Calculated properties

Within PBEsol, a nanosheet of HfVO4 (hafnium vanadium oxide) is found to have a unit-cell parameter a of 3.099 Å, a b of 5.278 Å, a mean nearest-neighbor separation of 1.974 Å, a vertical distance between the top and bottom atoms of 1.960 Å and an average distance from Hf to its 6 nearest neighbors of 2.075 Å.
Fe substituting for Ru in IrRu [R-3m] (1 in 16) was studied in PBEsol, where its unit-cell parameter a equals 2.678 Å, its unit-cell parameter c equals 13.18 Å, its mean distance between the dopant and its 12 nearest neighbours equals 2.672 Å and its volume change per atom equals -0.443 %.
Within PBE, Sn at the As position in cubic trisilver arsenate (Ag3AsO4) [P-43n] (1 in 4) is found to have a unit-cell parameter a of 6.237 Å, a mean distance between the dopant and its 4 nearest neighbours of 1.994 Å and a volume change per atom of 0.283 %.
trigonal Sc-Zr compound ScZr [P3m1] was studied in PBE, where its unit-cell parameter a equals 3.269 Å and its unit-cell parameter c equals 25.73 Å.
Nb at the Ti position (site 1 of 2) in orthorhombic ordered Zr0.25Ti0.75O2 [C222] (1 in 9) was studied in PBE, where its unit-cell parameter a equals 5.479 Å, its b equals 10.01 Å, its unit-cell parameter c equals 5.486 Å, its mean distance between the dopant and its 6 nearest neighbours equals 1.999 Å and its volume change per atom equals 1.164 %.
Within PBEsol, monoclinic ordered Si0.5Sn0.5 [Cm] is found to have a unit-cell parameter a of 14.00 Å, a b of 4.210 Å, a unit-cell parameter c of 7.366 Å, a crystallographic density D_x of 4.561 g/cm³, a mean nearest-neighbor separation of 2.510 Å and a conventional unit cell angle β of 100.0 degrees.
hexagonal BaAgAs (barium silver arsenide) [P63/mmc] was studied in r2SCAN, where its unit-cell parameter a equals 4.626 Å, its unit-cell parameter c equals 9.003 Å, its crystallographic density D_x equals 6.372 g/cm³, its mean nearest-neighbor separation equals 2.945 Å and its minimum interatomic distance equals 2.671 Å. In the lab, BaAgAs (P63/mmc) shows a = 4.607, c = 8.915 Å (powder XRD).
Within r2SCAN, P at the Si position (next to 1 Ge and 3 Si) in trigonal ordered Ge0.25Si0.75 [P3m1] (1 in 27) is found to have a unit-cell parameter a of 3.874 Å, a unit-cell parameter c of 6.347 Å, a mean distance between the dopant and its 4 nearest neighbours of 2.377 Å and a volume change per atom of -0.482 %.
Within PBE, monoclinic ordered TiGe0.5Si1.5 [C2] is found to have a unit-cell parameter a of 4.872 Å, a b of 8.371 Å, a unit-cell parameter c of 4.952 Å, a crystallographic density D_x of 4.768 g/cm³, a mean nearest-neighbor separation of 2.568 Å and an average distance from Ti to its 10 nearest neighbors of 2.712 Å.
Within PBEsol, rhombohedral InGaPSb [R3m] is found to have a unit-cell parameter a of 4.229 Å and a unit-cell parameter c of 41.81 Å.
Within PBEsol, As at the C position (next to 4 Sn) in monoclinic Sn2Si3C4Ge [Cm] (1 in 12) is found to have a unit-cell parameter a of 5.976 Å, a b of 3.448 Å, a unit-cell parameter c of 14.70 Å, a mean distance between the dopant and its 4 nearest neighbours of 2.498 Å and a volume change per atom of 4.548 %.
monoclinic GaAl2Sb3 (gallium aluminum antimonide) [Cm] was studied in PBEsol, where its unit-cell parameter a equals 7.532 Å, its b equals 13.05 Å and its unit-cell parameter c equals 7.533 Å.
Within PBEsol, Rh2O3 [R-3c] is found to have a unit-cell parameter a of 5.118 Å and a unit-cell parameter c of 13.84 Å. Measurements on Rh2O3 (R-3c) find a = 5.11, c = 13.82 Å (corundum type).
Au substituting for Pd in Pd2Si [Fm-3m] (1 in 16) was studied in r2SCAN, where its unit-cell parameter a equals 5.709 Å, its mean distance between the dopant and its 4 nearest neighbours equals 2.518 Å and its volume change per atom equals 1.010 %.
Within PBEsol, NaCd [Pmmn] is found to have a unit-cell parameter a of 3.138 Å, a b of 5.156 Å, a unit-cell parameter c of 5.955 Å, a crystallographic density D_x of 4.668 g/cm³, a mean nearest-neighbor separation of 3.137 Å and a minimum interatomic distance of 3.137 Å.
Within PBE, Te substituting for S in a sheet of GaS (1 in 18) is found to have a unit-cell parameter a of 3.671 Å, a vertical distance between the top and bottom atoms of 5.117 Å, a mean distance between the dopant and its 3 nearest neighbours of 2.645 Å and a ΔA_atom/A_atom of 1.375 %.
Bi at the Sn position in rhombohedral ordered Sn0.1Ge0.1Si0.8 [R3m] (1 in 4) was studied in PBE, where its unit-cell parameter a equals 3.973 Å, its unit-cell parameter c equals 48.80 Å, its mean distance between the dopant and its 4 nearest neighbours equals 2.661 Å and its volume change per atom equals 0.282 %.
Within PBEsol, Nb substituting for Ti in TiTaSi2 [Immm] (1 in 8) is found to have a unit-cell parameter a of 3.539 Å, a b of 4.494 Å, a unit-cell parameter c of 7.488 Å, a mean distance between the dopant and its 12 nearest neighbours of 2.814 Å and a volume change per atom of 0.574 %.
W substituting for Mo in LiMoC2 [R-3m] (1 in 7) was studied in r2SCAN, where its unit-cell parameter a equals 3.092 Å, its unit-cell parameter c equals 15.33 Å, its mean distance between the dopant and its 6 nearest neighbours equals 2.099 Å and its volume change per atom equals 0.127 %.
Within PBEsol, half-Heusler TiNiGe [F-43m] is found to have a unit-cell parameter a of 5.592 Å, a crystallographic density D_x of 6.808 g/cm³, a mean nearest-neighbor separation of 2.421 Å and an average distance from Ge to its 4 nearest neighbors of 2.421 Å. Measurements on TiNiGe (NiTiSi type, Pnma) find a density of 7.11 g/cm³ (293 K, X-ray density, X-ray diffraction).
Within PBEsol, Hf at the Zr position (next to 6 Ge and 4 Si) in monoclinic ZrTiSi2Ge2 [P2] (1 in 4) is found to have a unit-cell parameter a of 6.149 Å, a b of 5.009 Å, a unit-cell parameter c of 6.159 Å, a mean distance between the dopant and its 10 nearest neighbours of 2.793 Å and a volume change per atom of -0.368 %.
TaMo2ReS8 [Pmm2] was studied in PBE+D3(BJ), where its unit-cell parameter a equals 3.163 Å, its b equals 12.10 Å and its unit-cell parameter c equals 5.479 Å.
Within PBEsol, a substitutional Cu dopant in hcp nickel (4.17% Cu) is found to have a unit-cell parameter a of 2.449 Å, a unit-cell parameter c of 4.022 Å, a mean distance between the dopant and its 12 nearest neighbours of 2.464 Å and a volume change per atom of 0.386 %.
monoclinic ordered Ga0.5Al0.5 [Pm] was studied in PBEsol, where its unit-cell parameter a equals 4.960 Å, its b equals 2.920 Å and its unit-cell parameter c equals 9.412 Å.